DFT results

* HfNiGeSi in #31, (010) biaxial strain, ε = -2.4%: DFT (PBEsol) atomic volume 14.3 Å3/atom
* In7P3Sb4 in #44: DFT (PBE) atomic volume 31.9 Å3/atom
* Pd in #225: GFN1-xTB (tight binding) atomic volume 15.8 Å3/atom [experiment: volume = 14.75 Å³/atom (diffraction)]
* modified-fluorite RuO2: DFT (r2SCAN) atomic volume 9.4 Å3/atom [experiment: RuO2 (P42/mnm): volume = 10.45 Å³/atom (diffraction)]
* ordered Hf0.5Zr0.5GeO4 in #82: revTPSS atomic volume 10.6 Å3/atom
* bcc Fe, starting from orthorhombic Fmmm: DFT (PBE) atomic volume 11.3 Å3/atom [experiment: volume = 11.76 Å³/atom (298 K, diffraction)]
* ZrMoN2 in #164, (11-20) biaxial strain, ε = +3%: r²SCAN+D3(BJ) atomic volume 11.4 Å3/atom
* Al2NP in #156: AM05 atomic volume 15.0 Å3/atom
* InC in #225: DFT (r2SCAN) atomic volume 13.8 Å3/atom
* ordered Ta0.5Nb0.5WMo in #38, -2% [010] uniaxial strain: DFT (PBEsol) atomic volume 16.0 Å3/atom
* WCrO6 in Pm: LDA+U atomic volume 14.1 Å3/atom
* Pb3S2Te in #139: r²SCAN+rVV10 atomic volume 29.1 Å3/atom
* SnCoO2 in #47: DFT (PBE) atomic volume 12.8 Å3/atom
* awaruite (Ni3Fe), (001) biaxial strain, ε = -1.2%: EAM (force field) atomic volume 11.0 Å3/atom [experiment: unstrained Ni3Fe (Pm-3m): volume = 11.14 Å³/atom (diffraction)]
* ordered Sn0.1Si0.9 in #160: DFT (PBE) atomic volume 21.8 Å3/atom
* FePt2Ni in P2/m: PET-OMat-S (machine-learned potential) atomic volume 13.8 Å3/atom